[G0W0 from r2SCAN] m-lithium metazirconate: smallest direct quasiparticle gap from G0W0 on top of r2SCAN = 6.33 eV, difference between the direct and fundamental band gaps (G0W0 from r2SCAN) = 0.02 eV; vs experiment: smallest direct gap 5.5 eV (powder, UV-vis diffuse reflectance)
[r2SCAN with independent particles and HSE06's gap] Pa2O4S [R-3m], gap: HSE06, wavelength: 589, thickness: 500: independent-particle electronic dielectric constant = 7.95